First-principles data

When zinc-blende HgSe in F-43m is calculated with SG4, the longitudinal sound speed in the polycrystalline material is 2.948 km s⁻¹, the transverse wave speed c<sub>T</sub> in a polycrystalline solid is 1.330 km s⁻¹ and the θ<sub>D</sub> from elastic constants is 145.3 K. When it is measured, the Debye temperature is 151 K (from elastic constants, 10 MHz pulse-echo elastic constants).

We ran WC on zinc-blende SiSn and found that its bulk modulus B is 62 GPa.

We ran DFT-PBEsol on VCrPt2 in P4/mmm (3 + 3 superlattice) and found that its mean atomic volume is 14 Å^3/atom.

We ran MACE-MPA-0 (machine-learned potential) on hexagonal CoLa<sub>2</sub>Ni in No. 187 (superlattice, 2/2 stacking) and found that its ΔH<sub>f</sub> is -0.2 eV/atom.